How well do first-principles methods describe HoCu3Fe4O12 (Im-3)?

Volume
- calculated, r2SCAN+U: 9.95 Å³/atom
- calculated, r2SCAN: 9.62 Å³/atom
- experiment: 9.78 Å³/atom (300 K, diffraction)